## tetragonal ZnLuAlSe₄ (I-4)
GGA-PBEsol results
computed lowest direct bandgap: 2.528 eV

## C22H16N2 (P21/c), at 2 GPa
rVV10 results
average volume per atom: 9 Å^3/atom
measured: C22H16N2 (P21/c) at ambient pressure: volume 10.29 Å³/atom (120 K, diffraction)